Calculated properties

Compound; Space group; Case; Method; Remark; Result; measured
Pb2SnTiO6; Fm-3m; -; MACE-MPA-0 (machine-learned potential); -; energy relative to the Pmm2 phase 25.11 meV/atom; -
GeTiO4; P-421m; -; PBE; -; "cell length a 4.551 angstrom; lattice parameter c 5.931 angstrom; theoretical density 4.988 g cm⁻³; mean NN distance 1.923 angstrom; shortest O–neighbor distance in the first coordination shell 1.909 angstrom; distance from O to its farthest first-shell neighbor 1.986 angstrom"; -
rhabdophane-type YPO4; -; -; PBEsol; -; volume per atom 14 Å³ per atom; YPO4 (I41/amd): volume 11.90 Å³/atom (diffraction)
ThC; Fm-3m; on the lattice of ThN; MACE-MPA-0 (machine-learned potential); -; bulk modulus K 193 GPa; unstrained ThC (Fm-3m): bulk modulus 125 GPa
W6PtAl; Pm-3; -; vdW-DF2; doubtful: it includes the strain energy of another functional's geometry; E_form 0.0 eV per atom; -
In6P2AsSb3; Pmm2; -; r²SCAN; -; volume per atom 31 Å³ per atom; -
CuSe; Fm-3m; -; PBEsol; -; "near-Fermi-level density of states (DOS, window half-width ≈ 0.2 eV) 0.515 states/eV per atom; average band velocity magnitude at E_F 8.317 10⁵ m/s"; -
ordered SrHf0.5Ti0.5O3; Pmm2; -; SevenNet-0 (machine-learned potential); -; volume per atom 13 Å³ per atom; -
LaAlO3; Imma; -; PBEsol+D3(BJ); doubtful: it includes the strain energy of another functional's geometry; E_form -3.5 eV per atom; La2Al2O6 (R-3c): formation enthalpy -3588 kJ/mol (298 K)
Pb2SiGe3; P3m1; +2% biaxial strain in the (0001) plane; PBE; doubtful; strain energy 5.584 meV/atom; -
SrTiO3; R3m; -; PBE; without LO-TO splitting; top zone-centre optical mode 542 1/cm; SrTiO3 (cubic perovskite, Pm-3m): highest zone-centre phonon 546 cm⁻¹ (earlier experimental reports)
LiMg; P4/mmm; -; PBEsol; -; "theoretical density 1.304 g cm⁻³; mean NN distance 2.957 angstrom; mean distance between the magnesium site and the 12 closest atoms 3.095 angstrom"; -
KScHf2O6; Pmm2; -; PET-OMat-S (machine-learned potential); -; volume per atom 14 Å³ per atom; -
K3TaNb2O9; Cm; +3% biaxial strain in the (001) plane, other dimensions held; PBE; -; electron effective mass m* 0.60 m₀; -
Ge2BiSbS5; R3m; -; LDA; -; theoretical band gap 0.0 eV; -
ordered W0.5Mo0.5S1.25Te0.75; Cm; +1.5% biaxial strain in the (010) plane; PBE+D3(BJ); -; "hole effective mass (harmonic mean over directions) 1.210 m₀; strain energy 3.152 meV/atom; mean in-plane stress (negative in compression) 1.695 GPa"; -
FeB-type TiSi; Pnma; at 2.5 GPa; LDA; -; volume per atom 14 Å³ per atom; -
B6N5P; R32; -; rev-vdW-DF2; -; "cell length a 4.570 angstrom; lattice parameter c 20.34 angstrom; theoretical density 2.246 g cm⁻³; mean NN distance 1.500 angstrom"; -
BAlAsSb; Pmm2; -; PBEsol; -; bulk modulus K 81 GPa; -
In3GaO6; R3; +3% shear strain between [11-20] and [0001]; LDA; -; theoretical direct band gap 1.076 eV; -
CuBiF4; R-3m; at 10 GPa; r²SCAN; -; theoretical direct band gap 1.349 eV; -
NaLiNi2O4; C2/m; +1% biaxial strain in the (001) plane; PBE; -; "largest local magnetic moment (spin contribution) 0.726 Bohr magnetons; strain energy 1.341 meV/atom; mean in-plane stress (negative in compression) 2.210 GPa"; -
B2 IrAl; -; -; r2SCAN+rVV10; -; "arithmetic mean of the Voigt and Reuss shear moduli 113.0 GPa; Young's modulus (Voigt–Reuss–Hill average) 295.8 GPa; c11 360.6 GPa; c12 206.8 GPa; c44 146.2 GPa"; -
IrCuF8; Imm2; -0.75% uniaxial strain along [100]; PBEsol; -; volume per atom 13 Å³ per atom; -
CdTe; -; -; CHGNet 0.3.0 (machine-learned potential); -; bulk modulus K 27 GPa; bulk modulus 43.7 GPa
GaN; -; +2.4% biaxial strain in the (11-20) plane, other dimensions held; GW (G₀W₀@PBE); -; theoretical direct band gap 2.308 eV; unstrained GaN (wurtzite, P63mc): band gap 3.5 eV (300 K)
Ca3SiGe5; R3; -1.6% biaxial strain in the (0001) plane; r²SCAN; -; near-Fermi-level density of states (DOS, window half-width ≈ 0.2 eV) 0.078 states/eV per atom; -
orthorhombic ZnSiN2; Pna21; -; LDA; -; electron effective mass m* 0.36 m₀; -
CrC2; P6/mmm; on the lattice of CrB2; RPBE; -; total magnetic moment per atom 0.7 μB/atom; -
Be2NiZnAl2; Pm; at 8 GPa; PBE; -; "distance from Ni to its farthest first-shell neighbor 2.591 angstrom; volume change -7.310 %"; -
Al3As2Sb; Cm; +1% biaxial strain in the (001) plane; r²SCAN; -; theoretical band gap 1.4 eV; -
HfNbO4; P-4m2; at 10 GPa; PBEsol; -; volume per atom 10 Å³ per atom; -